Formula; Space group; System; Functional; Remark; Average volume per atom [Å³/atom]; experiment
ordered WTe0.25S1.75; R3m, No. 160; -; rev-vdW-DF2; -; 19.2; -
silicon tetraiodide (SiI4); I-42m, No. 121; -; rev-vdW-DF2; -; 43.0; SiI4 (Pa-3): volume = 42.98 Å³/atom (diffraction)
Ga3O; P6322; -; MACE-MPA-0 (machine-learned potential); -; 16.9; -
TiMoAl6; Cmme, No. 67; at 8 gigapascals; GGA-PBEsol; -; 14.3; -
ordered WSi1.5Ge0.5; Amm2, No. 38; uniaxial [100] strain of +2.4%; r²SCAN; -; 14.1; -
Rb2AgP; Cmcm; -; PET-OMAD-S (machine-learned potential); -; 30.1; -
BaSi4O9; C2, No. 5; -; r²SCAN; -; 11.4; -
Ba2CaS3; P-3m1, No. 164; -; HSE; -; 29.4; -
AlGaIn6N6P2; Cm, No. 8; -; GGA-PBEsol; -; 16.2; -
SO2; Aea2; -; r2SCAN+D3(BJ); -; 16.9; volume = 18.45 Å³/atom (143 K, diffraction)
C15 ZrZn2; Fd-3m; -; GGA-PBEsol; -; 16.1; volume = 16.86 Å³/atom (diffraction)
Ni12AlAgCu2; P-1, No. 2; (010)-plane biaxial strain: +1.5%; MACE-MPA-0 (machine-learned potential); -; 11.7; -
Mg2Hf2SnO8; C2/m, No. 12; -; SevenNet-0 (machine-learned potential); -; 12.9; -
Nb2WVO8; Cmmm, No. 65; -; GGA-PBEsol; "not the ground state; doubtful"; 11.1; -
PuIr3B2; P6/mmm; +0.8% biaxial strain in the (0001) plane; MACE-MPA-0 (machine-learned potential); -; 13.7; -
ordered Ta0.25Nb1.75N; P3m1, No. 156; -; HSE; -; 13.4; -